Within PET-MAD-S 1.6 (machine-learned potential), Pt2GeSi (space group Pmma) is found to have a formation energy of -0.42 eV per atom. Within PBE, ordered Y$_{2}$Mg$_{0.5}$Zn$_{0.5}$Se$_{4}$ (space group No. 216) is found to have a formation energy of -1.63 eV per atom. A (110)-oriented surface of B2 MgSc (thickness t = 15.1 Å) was studied in r2SCAN, where its density of states within about 0.2 eV of the Fermi level equals 1.296 states/eV per atom. Within vdW-DF-C09, a neutral Cr vacancy in a sheet of CrOCl (24-atom cell, from the pure elements) (remark: doubtful: it includes the strain energy of another functional's geometry) is found to have a formation energy of 2.90 eV. A (110) film of CoNiAl2 (about 10 Å thick, with In for the outermost Al) was studied in PW91, where its calculated band gap equals 0.00 eV. Within PET-OMat-S (machine-learned potential), TiVSi$_{2}$ (space group No. 71) is found to have a formation energy of -0.42 eV per atom. zinc-blende HgSe (space group F-43m) was studied in revPBE, where its volume equals 31.9 Å³ per atom. Experimentally, it has a volume of 27.98 Å³/atom (diffraction). Within vdW-DF-cx, a nanosheet of α-germanium monosulfide (1-layer slab) is found to have an ionization potential of 5.11 eV. As measured, GeS (orthorhombic layered, Pnma) has an ionisation energy of 5.74 eV (XPS). Within PW91, a P$_{\mathrm{S}}$ center in stannite copper cadmium tin sulfide (space group No. 121) (substituted fraction x = 1/16) is found to have a calculated gap between filled and empty levels of 0.000 eV. A neutral V$_{\mathrm{Si}}$ center (site 3 of 4) in SnSi$_{4}$C$_{3}$Ge$_{2}$ (space group No. 156) (30-atom simulation cell) was studied in LDA, where its density of states within about 0.4 eV of the Fermi level equals 0.246 states/eV per atom. A nanosheet of SnZnSe$_{2}$ (space group No. 160) (1-layer slab) was studied in LDA, where its formation energy equals -0.34 eV per atom. Within r2SCAN+SOC, a (100)-oriented surface of LiAuO (space group No. 139) (thickness t = 4.6 Å) is found to have a work function of 5.31 eV. Within PBEsol, Se substituting for P in In4PAs2Sb (space group P3m1) (1 in 4) (remark: doubtful) is found to have a substitution energy of -0.19 eV. Within PBE, a neutral Zn$_{\mathrm{Pd}}$ center (next to 3 La, 3 Pd and 6 Zn) in LaYPd$_{5}$Zn$_{5}$ (space group No. 156) (36-atom simulation cell) is found to have a density of states within about 0.4 eV of the Fermi level of 0.427 states/eV per atom. A neutral V$_{\mathrm{Si}}$ center (next to 2 Pd and 4 Pt) in PtPdGeSi (space group No. 6) (32-atom simulation cell) was studied in r2SCAN, where its density of states within about 0.4 eV of the Fermi level equals 0.233 states/eV per atom. Within HSE06@PBE, a (110)-oriented surface of zinc blende tin carbide (space group No. 216) (7.1-Å-thick slab passivated with hydrogen) is found to have a calculated band gap of 2.91 eV.